Simulation summary

| formula | symmetry | case | functional | remark | result | observed |
|---|---|---|---|---|---|---|
| Ni5Ge | Cmmm | (100)-oriented surface, 3.5 Å film | DFT-HSE06 | doubtful: the cells may be in different spin or electronic states, so their differences needn't come from the stated change | electronic density of states near the Fermi level (within about 0.2 eV) 0.242 states/eV per atom; spin polarisation of the electronic states near the Fermi level 27.18 %; maximum local spin moment 0.930 Bohr magnetons | - |
| Ti4V2C3N3 | P3m1 | neutral C interstitial, 48-atom cell, from the pure elements | GAM | doubtful: it includes the strain energy of another functional's geometry | formation energy 5.3 eV | - |
| K3ErV2O8 | P-3m1 | - | DFT-PBEsol | - | unit-cell edge length a 5.877 Å; lattice parameter c 7.501 Å | a = 5.88, c = 7.604 Å (single crystal, 293 K, single-crystal X-ray diffraction) |
| Pd2Te2SeS | P21 | (100) surface, 12.2 Å film | DFT-PBEsol | - | electron work function 4.8 eV | - |
| BaAg2Ga3 | P6/mmm | - | DFT-r2SCAN | - | C33 126.0 GPa; C44 36.42 GPa; Poisson's ratio (Hill) 0.287; speed of sound (longitudinal, polycrystalline) 3.772 km/s; S-wave velocity of the polycrystalline material 2.061 km/s; θD from elastic constants 246.2 K | - |
| Rb2LiRhH6 | P-3m1 | - | DFT-PBEsol | - | theoretical direct band gap 3.261 eV | - |
| HfRuPdGa | I-4m2 | Zr substituting for Hf, 1 in 8 | DFT-r2SCAN | - | electronic density of states near the Fermi level (within about 0.4 eV) 0.293 states/eV per atom | - |
| Y3Co2Al9 | C2/m | neutral Co-on-Y antisite (17-fold site), 28-atom cell, from the pure elements | DFT-PBEsol | doubtful: it relaxed to a cell whose proportions differ from the given one's by over 8% | formation energy 2.8 eV | - |